Ca3SSe2 in Immm / PBEsol / static permittivity: 12.1
NaAgYInI6 in R3, ε_biax = +2% in the (0001) plane / PET-MAD-S 1.6 (machine-learned potential) / lowest optical phonon at the zone centre (negative if imaginary): 30.27 cm⁻¹
TiMoP2 in P-3m1 / LDA / density of states within about 0.2 eV of the Fermi level: 0.493 states/eV per atom / mean Fermi velocity: 3.094 10⁵ m/s
gallium(III) nitride (GaN), ε_biax = +2% in the (10-10) plane / GAM (remark: without LO-TO splitting) / top optical phonon: 608 cm⁻¹ [expt.: unstrained GaN (P63mc): highest zone-centre phonon = 692 cm⁻¹ (300 K, inelastic x-ray scattering)]
K2SnTeO6 in R3 / PBEsol / static permittivity: 7.8
BaGd2O3 in P-3m1 / r2SCAN (remark: not the ground state; without LO-TO splitting) / top optical phonon: 353 cm⁻¹
AgTaWMo in Cmm2 / PBEsol / Poisson's ratio (Hill average): 0.388 / longitudinal speed of sound in a polycrystal: 4.490 km/s / transverse speed of sound in a polycrystal: 1.919 km/s / elastic Debye temperature: 255.0 K
InScB2P4 in I-42m / PBEsol / energy of formation: -0.23 eV per atom
LaRu2AsP in I4mm / MS1 / volume: 18.0 Å³ per atom
CuCl3 in C2/m / rVV10 / net moment: 0.00 μB per atom
Sr2ScNbO6 in C2/m, [001], [010] shear strain component = +2.4% / r2SCAN / energy relative to the unstrained cell: 0.917 meV/atom / shear stress: 1.087 GPa
RbSbTe2 in R-3m / HLE17 / mean electron mass: 0.20 electron masses
Cs2ZrBrCl5 in Cm / DD-RSH-CAM / calculated band gap: 6.37 eV
BaSr2Bi2 in P-3m1 / HSE06 (remark: doubtful: two programs disagree under PBEsol) / calculated band gap: 1.34 eV
CsBC in P-6m2 / PBEsol / density: 6.004 g/cm³ / mean distance to the nearest neighbour: 2.172 Å / lattice constant a: 3.025 Å / lattice constant c: 5.436 Å / mean distance from the Cs site to its 18 nearest neighbours: 3.162 Å
LaCo2B2 in I4/mmm / r2SCAN (remark: without LO-TO splitting) / top optical phonon: 607 cm⁻¹